crystal; symmetry; system; lab value; functional; result
monoclinic Si₃Ge₄; C2/m; -; -; DFT-r2SCAN; "lattice constant a 13.04 Å; lattice constant b 3.935 Å; lattice constant c 11.79 Å; density 4.134 g/cm³; mean distance to the nearest neighbour 2.391 Å; β of the conventional cell 95.77 °"
NbP2; C2/m; -; density 5.392 g/cm³ (X-ray); DFT-r2SCAN; "lattice constant a 8.868 Å; lattice constant b 3.293 Å; lattice constant c 7.562 Å; density 5.327 g/cm³; mean distance to the nearest neighbour 2.462 Å; β of the conventional cell 119.0 °"
hexagonal AgHF₂; P6₃/mmc; -; -; DFT-HSE06; "lattice constant a 3.817 Å; lattice constant c 9.321 Å; density 4.149 g/cm³; mean distance to the nearest neighbour 1.476 Å; shortest distance from F to its first shell of neighbours 1.131 Å; longest distance from F to its first shell of neighbours 1.131 Å"
rhombohedral Ca-Co-Ni-Ga compound CaCoNi₂Ga₄; R3̄m; -; -; DFT-r2SCAN; "lattice constant a 4.002 Å; lattice constant c 26.99 Å; density 6.591 g/cm³; mean distance to the nearest neighbour 2.520 Å; shortest distance from Co to its first shell of neighbours 2.475 Å; longest distance from Co to its first shell of neighbours 2.479 Å"
C4H4N6S2; C2/c; at 8 GPa; C4H4N6S2 (C2/c): a = 14.052, b = 6.404, c = 9.928 Å (single crystal, 293 K, single-crystal X-ray diffraction, on the paper's own axes); r2SCAN+D3(BJ); "lattice constant a 12.40 Å; lattice constant b 5.528 Å; lattice constant c 9.764 Å; density 2.326 g/cm³; mean distance to the nearest neighbour 1.242 Å; shortest distance from N to its first shell of neighbours 1.048 Å"
Sc3GaAl4N8; Cm; -2% biaxial strain in the (010) plane; -; DFT-HSE06; "lattice constant a 20.62 Å; lattice constant b 3.322 Å; lattice constant c 5.639 Å; density 3.794 g/cm³; mean distance to the nearest neighbour 1.915 Å; shortest distance from Ga to its first shell of neighbours 1.894 Å"
cubic Ta-Mo-Fe compound Ta₂MoFe; Fm3̄m; -; -; DFT-r2SCAN; "lattice constant a 6.265 Å; density 13.87 g/cm³; mean distance to the nearest neighbour 2.713 Å"
triclinic C₁₆H₈N₂; P1̄; at p = 1 GPa; C16H8N2 (P-1): a = 3.798, b = 8.391, c = 9.099 Å (103 K, X-ray diffraction, on the paper's own axes); HSE06+D3; "lattice constant a 3.719 Å; lattice constant b 8.174 Å; lattice constant c 8.905 Å; density 1.494 g/cm³; mean distance to the nearest neighbour 1.167 Å; shortest distance from N to its first shell of neighbours 1.156 Å"
tetragonal sodium chromium oxide (Na₃CrO₄); I4̄2m; -; -; DFT-PBEsol; "lattice constant a 5.797 Å; lattice constant c 6.503 Å; density 2.811 g/cm³; mean distance to the nearest neighbour 1.964 Å"
CaPb3Ge2O8; C2; +1% uniaxial strain along [010]; -; DFT-HSE06; "lattice constant a 6.963 Å; lattice constant b 9.942 Å; lattice constant c 6.950 Å; density 7.098 g/cm³; mean distance to the nearest neighbour 1.934 Å; shortest distance from Ca to its first shell of neighbours 2.369 Å"
trigonal Fe-Rh-Pt compound Fe₅RhPt₂; P3m1; -; -; DFT-r2SCAN; "lattice constant a 2.681 Å; lattice constant c 17.36 Å; density 11.87 g/cm³; mean distance to the nearest neighbour 2.613 Å"
zircon-type GdVO₄; -; [001] axis strained uniaxially by -1.6%; "unstrained GdVO4 (I41/amd): density 5.47 g/cm³ (single crystal); unstrained GdVO4 (zircon type, I41/amd): a = 7.211, c = 6.35 Å (X-ray diffraction)"; DFT-PBEsol; "lattice constant a 7.225 Å; lattice constant c 6.199 Å; density 5.587 g/cm³; mean distance to the nearest neighbour 1.813 Å; shortest distance from Gd to its first shell of neighbours 2.337 Å; longest distance from Gd to its first shell of neighbours 2.415 Å"
Mo3RuIrPt; Amm2; -; -; DFT-r2SCAN; "lattice constant a 8.947 Å; lattice constant b 2.760 Å; lattice constant c 14.46 Å; density 14.45 g/cm³; mean distance to the nearest neighbour 2.727 Å; shortest distance from Pt to its first shell of neighbours 2.750 Å"
trigonal Sc-Au-Cu compound Sc₃Au₂Cu; P3̄m1; -; -; DFT-r2SCAN; "lattice constant a 4.717 Å; lattice constant c 11.62 Å; density 8.784 g/cm³; mean distance to the nearest neighbour 2.829 Å"
hexagonal FeN₃O₃Br; P6₃mc; at p = 3 GPa; -; HSE06+D3; "lattice constant a 6.924 Å; lattice constant c 5.932 Å; density 3.044 g/cm³; mean distance to the nearest neighbour 1.359 Å; shortest distance from Fe to its first shell of neighbours 1.648 Å; longest distance from Fe to its first shell of neighbours 1.648 Å"
WSe2; P-6m2; at 2 GPa; WSe2 (hexagonal, P63/mmc) at ambient pressure: density 9 g/cm³; r2SCAN+rVV10; "lattice constant a 3.283 Å; lattice constant c 19.76 Å; density 9.231 g/cm³; mean distance to the nearest neighbour 2.527 Å; shortest distance from W to its first shell of neighbours 2.526 Å; longest distance from W to its first shell of neighbours 2.527 Å"
Nb4TiC3; P63/mmc; -; -; DFT-r2SCAN; "lattice constant a 3.132 Å; lattice constant c 25.05 Å; density 7.111 g/cm³; mean distance to the nearest neighbour 2.302 Å; shortest distance from Nb to its first shell of neighbours 2.171 Å; longest distance from Nb to its first shell of neighbours 2.244 Å"
rock salt HgO; -; at p = 8 GPa; HgO (red, orthorhombic, Pnma) at ambient pressure: density 11.1 g/cm³ (298 K); DFT-r2SCAN; "lattice constant a 4.791 Å; density 13.08 g/cm³; mean distance to the nearest neighbour 2.396 Å; shortest distance from Hg to its first shell of neighbours 2.396 Å; longest distance from Hg to its first shell of neighbours 2.396 Å; change in volume -5.059 %"
orthorhombic platinum selenide (Pt₃Se); Cmcm; at p = 8 GPa; -; DFT-r2SCAN; "lattice constant a 8.771 Å; lattice constant b 5.286 Å; lattice constant c 5.546 Å; density 17.16 g/cm³; mean distance to the nearest neighbour 2.502 Å; shortest distance from Se to its first shell of neighbours 2.468 Å"
BeP2; P21/c; +0.5% biaxial strain in the (010) plane; unstrained BeP2 (phase not stated): density 2.49 g/cm³; DFT-HSE06; "lattice constant a 8.214 Å; lattice constant b 6.839 Å; lattice constant c 7.084 Å; density 2.425 g/cm³; mean distance to the nearest neighbour 2.148 Å; shortest distance from Be to its first shell of neighbours 2.129 Å"
tetragonal Pd-Ag-Au-Sn compound Pd₄AgAuSn₂; P4/nmm; -; -; DFT-r2SCAN; "lattice constant a 4.520 Å; lattice constant c 13.18 Å; density 11.94 g/cm³; mean distance to the nearest neighbour 2.796 Å"
trigonal ordered Hf₀.₈Zr₀.₂S₂; P3̄m1; -; -; rev-vdW-DF2; "lattice constant a 3.621 Å; lattice constant c 29.11 Å; density 5.655 g/cm³; mean distance to the nearest neighbour 2.547 Å"
Au4Ag2Cd3; C2/m; -; -; DFT-r2SCAN; "lattice constant a 9.583 Å; lattice constant b 3.021 Å; lattice constant c 11.90 Å; density 13.25 g/cm³; mean distance to the nearest neighbour 2.836 Å; β of the conventional cell 102.8 °"
C16H11N3; P-1; at 1 GPa; -; HSE06+D3; "lattice constant a 8.332 Å; lattice constant b 8.446 Å; lattice constant c 8.733 Å; density 1.491 g/cm³; mean distance to the nearest neighbour 1.158 Å; shortest distance from H to its first shell of neighbours 1.077 Å"